First-principles data

## tantalum niobium nitride (Ta<sub>5</sub>NbN<sub>6</sub>) (Cm, #8), at 10 GPa
SCAN results
density of states within about 0.4 eV of the Fermi level: 0.099 states/eV per atom

## HgSiO3 (C2/m), at 6 GPa
PBE0@PBE results
calculated smallest direct gap: 2.760 eV

## GeN<sub>4</sub>Si<sub>2</sub> (P2<sub>1</sub>/m, #11)
DFT-LDA results
shortest distance from Si to its first shell of neighbours: 1.720 Å
longest distance from Si to its first shell of neighbours: 1.742 Å

## copper bismuth selenide (CuBiSe<sub>2</sub>) (Pmmn, #59)
PBE+D3(BJ) results
formation energy: -0.19 eV per atom
measured: CuBiSe2 (phase not stated): formation enthalpy -105.9 kJ/mol, or -0.2744 eV/atom (298 K, EMF)

## Mo<sub>2</sub>S<sub>3</sub>Se (P3m1, #156)
PBE+D3(BJ) results
volume: 17.8 Å³ per atom

## CdS<sub>6</sub>Si<sub>2</sub>Zn (R3, #146), +3.38% shear strain between [11-20] and [1-100]
GGA-PBEsol results
hole mass (harmonic mean over directions): 0.610 m_e
energy relative to the unstrained cell: 3.086 meV/atom
shear stress: 1.593 GPa

## 2H-Se<sub>2</sub>W, +1.2% biaxial strain in the (0001) plane
HSE06@PBE results
calculated band gap: 1.25 eV
measured: unstrained Se2W (2H, P63/mmc): band gap 1.3 eV (time-resolved ARPES)

## cadmium oxide (CdO) (F-43m, #216), -2% biaxial strain in the (110) plane
SCAN results
remark: doubtful: so small a gap may close between the k-points
calculated band gap: 0.02 eV
measured: unstrained CdO (Fm-3m): optical gap 2.1 eV (mostly optical values, may exceed electronic gap)

## BrCs<sub>2</sub>F (R-3m, #166)
GGA-PBE results
density: 3.973 g/cm³
mean distance to the nearest neighbour: 3.273 Å
lattice constant a: 4.703 Å
lattice constant c: 23.88 Å
mean distance from the Br site to its 6 nearest neighbours: 3.591 Å

## AsNbSr<sub>2</sub>Te<sub>6</sub> (P-3m1, #164)
GGA-PBEsol results
formation energy: -0.57 eV per atom

## Pb2HfNbO6 (P4/mmm, no. 123), [100] axis strained uniaxially by -2%
SevenNet-0 (machine-learned potential) results
energy relative to the unstrained cell: 4.652 meV/atom
uniaxial stress, positive in tension: -5.370 GPa

## S<sub>2</sub>SeTeZn<sub>4</sub> (Pmm2, #25)
HSE06@PBE results
calculated band gap: 2.10 eV

## GeN<sub>8</sub>Si<sub>5</sub> (I-4, #82), -1.5% uniaxial strain along [110]
DFT-LDA results
energy relative to the unstrained cell: 2.594 meV/atom
uniaxial stress, positive in tension: -5.495 GPa

## YScAlN3 (Imm2)
rSCAN results
calculated band gap: 0.95 eV

## osmium technetium oxide (OsTcO<sub>6</sub>) (P4/mmm, #123), +1.5% uniaxial strain along [001]
GGA-PBEsol results
calculated band gap: 0.00 eV

## In3Ga (Cmmm), -4.5% biaxial strain in the (100) plane, other dimensions held
GGA-PBEsol results
remark: doubtful
mean Fermi velocity: 11.64 10⁵ m/s
energy relative to the unstrained cell: 42.51 meV/atom

## calcium indium chromium oxide (Ca<sub>3</sub>InCrO<sub>6</sub>) (R-3c, #167)
PBE+U results
volume: 12.7 Å³ per atom

## BrPTi (P-6m2, #187), +1.5% biaxial strain in the (0001) plane, other dimensions held
r²SCAN+rVV10 results
energy relative to the unstrained cell: 4.554 meV/atom
mean in-plane stress, positive in tension: 2.258 GPa

## Ag<sub>3</sub>As<sub>2</sub>Ca<sub>3</sub>P (P-6, #174), +2.4% biaxial strain in the (0001) plane
GGA-PBEsol results
strain normal to the (0001) plane: -1.732 %

## rutile-type Br<sub>2</sub>Ca (P4<sub>2</sub>/mnm, #136), +1% uniaxial strain along [110]
rSCAN results
mean electron effective mass: 0.74 electron masses

## Cr3Te4 (C2/m)
PET-OMat-S (machine-learned potential) results
volume: 24.9 Å³ per atom

## ZrZn (Pm-3m)
optB88-vdW results
density of states within about 0.2 eV of the Fermi level: 0.315 states/eV per atom
mean Fermi velocity: 3.257 10⁵ m/s

## tungsten molybdenum nitride (WMo<sub>3</sub>N<sub>4</sub>) (P-6m2, #187), +3% uniaxial strain along [1-100]
SevenNet-0 (machine-learned potential) results
volume: 10.3 Å³ per atom

## Ge<sub>3</sub>Si (C2/m, #12), -2% biaxial strain in the (001) plane
GGA-PBEsol results
energy relative to the unstrained cell: 8.836 meV/atom
mean in-plane stress, positive in tension: -3.270 GPa

## calcium zirconium hafnium oxide (Ca<sub>2</sub>ZrHfO<sub>6</sub>) (P4mm, #99)
MACE-MPA-0 (machine-learned potential) results
remark: without LO-TO splitting
highest zone-center phonon frequency: 782 cm⁻¹

## tantalum molybdenum arsenide (TaMo<sub>3</sub>As<sub>4</sub>) (P-6m2, #187), -1% uniaxial strain along [0001]
PET-MAD-S 1.6 (machine-learned potential) results
volume: 16.4 Å³ per atom

## BiS<sub>3</sub>Sb (C2, #5), +2% biaxial strain in the (001) plane
GGA-PBEsol results
longest distance from Bi to its first shell of neighbours: 2.890 Å
strain normal to the (001) plane: -0.446 %

## MnPS<sub>3</sub> (C2/m, #12), -0.75% uniaxial strain along [010]
DFT-LDA results
largest spin moment on one atom: 4.515 μB
measured: unstrained MnPS3 (C2/m): ordered moment 4.43 μB (for Mn, by neutron diffraction)

## aluminum nickel nitride (Al<sub>3</sub>NiN) (Pm-3m, #221), on the lattice of Fe3NiN
RPBE results
net magnetic moment: 0.00 μB per atom

## NaCl-type SeSn
CHGNet 0.3.0 (machine-learned potential) results
shear modulus (Hill average): 2.74 GPa
Young's modulus (Hill average): 8.06 GPa
elastic constant C11: 53.15 GPa
elastic constant C12: 42.86 GPa
elastic constant C44: 1.75 GPa
Poisson's ratio (Hill average): 0.471
measured: SeSn (Pnma): Young's modulus 26.4 GPa (ultrasonic pulse echo); SeSn (α, Pnma): shear modulus 16 GPa, Poisson's ratio 0.22

## BaMgC2O6 (R-3m), +0.75% biaxial strain in the (10-10) plane
r²SCAN results
mean electron effective mass: 0.92 electron masses

## AsGa<sub>3</sub>N<sub>2</sub> (P6<sub>3</sub>mc, #186)
GGA-PBEsol results
formation energy: -0.21 eV per atom